Within r2SCAN, the (010) surface of MgInBr3 (Pnma) (3.9 Å film) is found to have a specific surface energy of 0.1 J/m2. In experiments on MoTe2 (P63/mmc), the smallest direct gap is 1.06 eV (roughly, as the A exciton's energy, at an unstated temperature, by spectroscopic ellipsometry, on exfoliated multilayer flakes). Within EV93, a sheet of MoTe2 (P-6m2) (4 layers) is found to have a theoretical minimum direct energy gap of 1.076 eV. Na on the Ag site (Na_Ag) in VAg3Te4 (P-43m) (site fraction 1/12) was studied in r2SCAN, where its average of the 4 shortest interatomic distances from the doping site equals 2.942 Å and its lattice volume change on a per-atom basis equals 3.675 %. Within optB88-vdW, neutral B on the Ga site (BGa) in Ga2Ru2YB (P4/mmm) (24-atom supercell) is found to have a DOS near EF (about ±0.4 eV) of 0.349 states/eV per atom. Within HSE06, the (101) surface plane of Ir2BaAs2 (I4/mmm) (15.4 Å thick) is found to have a DOS near EF (about ±0.2 eV) of 0.282 states/eV per atom. In experiments on undoped SiO2 (quartz, P3121), the band gap is 9.0 eV (approximate). Within HSE06, Pb substituting for Si in alpha-cristobalite SiO2 (P41212) (1 in 8) (remark: doubtful) is found to have a theoretical widest gap in the density of states around EF of 4.392 eV. The (010) surface of FeNiB2 (P21/m) (4.5 Å film) was studied in MACE-MPA-0 (machine-learned potential), where its specific surface energy equals 2.5 J/m2. As on the S site (AsS) (next to 3 Ba, 1 Ca and 2 Sr) in ordered Ba0.5Sr0.25Ca0.25S (P2/m) (site fraction 1/16) was studied in r2SCAN, where its net spin magnetization integrated over the cell equals 1 Bohr magnetons. Within HSE06, the neutral Pb vacancy (VPb) (4-fold site) in BiPb3Pt (P42/mnm) (40-atom supercell, elemental reference states) (remark: doubtful: it includes the strain energy of another functional's geometry) is found to have a formation enthalpy of 1.2 eV. The neutral H vacancy (VH) in CoKRb2H6 (Fm-3m) (40-atom supercell, elemental reference states) was studied in PET-OMat-S (machine-learned potential), where its formation enthalpy equals 1.2 eV. The neutral Se vacancy (VSe) (site 1 of 5) in Ga5InSe5S (Cm) (36-atom supercell) was studied in r2SCAN+D3(BJ), where its average nearest-neighbor outward relaxation at the defect site equals -0.249 Å and its max. displacement of host atoms equals 0.295 Å. Mg on the Zn site (MgZn) in Zn2Ni9Ta (P4/mmm) (site fraction 1/8) was studied in SOGGA, where its DOS near EF (about ±0.4 eV) equals 0.979 states/eV per atom, its spin polarization near EF equals -27.75 %, its net spin magnetization integrated over the cell equals 6.995 Bohr magnetons and its maximum local spin moment equals 0.400 Bohr magnetons. Within HISS, the (110) surface plane of In8Au (I4/mmm) (13.9 Å thick) is found to have a theoretical electronic band gap of 0.0 eV. The (001) surface plane of AuMgSr (Pnma) (13.4 Å thick) was studied in PBEsol, where its workfunction equals 2.6 eV. Within HSE06, neutral Nb on the Ta site (NbTa) (next to 8 Nb) in ordered Ta0.6Nb0.4 (I4/mmm) (25-atom supercell) is found to have a DOS near EF (about ±0.4 eV) of 1.135 states/eV per atom. Within PBEsol, the (11-20) surface plane of InNiRbCl6 (P312) (6.3 Å thick) is found to have an ionization potential (IP) of 6.3 eV. Within r2SCAN, AuLaAs (P3m1) is found to have a theoretical electronic band gap of 0.0 eV. The neutral Au vacancy (VAu) in Sn2AuSb (R3m) (28-atom supercell, elemental reference states) was studied in HSE06 (remark: doubtful: it includes the strain energy of another functional's geometry), where its formation enthalpy equals 0.5 eV. Within evGW0@PBEsol, vanadium on the Ta site in SnTa2O6 (C2/c) (25% V substitution) is found to have a theoretical widest gap in the density of states around EF of 3.260 eV and a theoretical HOMO-LUMO energy gap ΔEHL of 3.260 eV. AlZnCa4 (P4/mmm) was studied in mBEEF, where its DOS near EF (about ±0.4 eV) equals 0.657 states/eV per atom. Within r2SCAN, Ca substituting for Pd (site 2 of 3) in PdSe (P42/m) (1 in 16) is found to have an a of 6.863 Å, a lattice parameter c of 6.973 Å, an average of the 4 shortest interatomic distances from the doping site of 2.808 Å and a lattice volume change on a per-atom basis of 2.373 %. Within HISS, ordered Ga0.75Al0.25P0.75Sb0.25 (Amm2) is found to have a theoretical widest gap in the density of states around EF of 1.229 eV and a theoretical HOMO-LUMO energy gap ΔEHL of 1.229 eV. Within LDA, ordered SnS0.75Se0.75Te0.5 (Pm) is found to have a DOS near EF (about ±0.4 eV) of 0.232 states/eV per atom. The neutral Al vacancy (VAl) in AlCu2Ag (P4mm) (32-atom supercell) was studied in r2SCAN, where its DOS near EF (about ±0.4 eV) equals 0.275 states/eV per atom.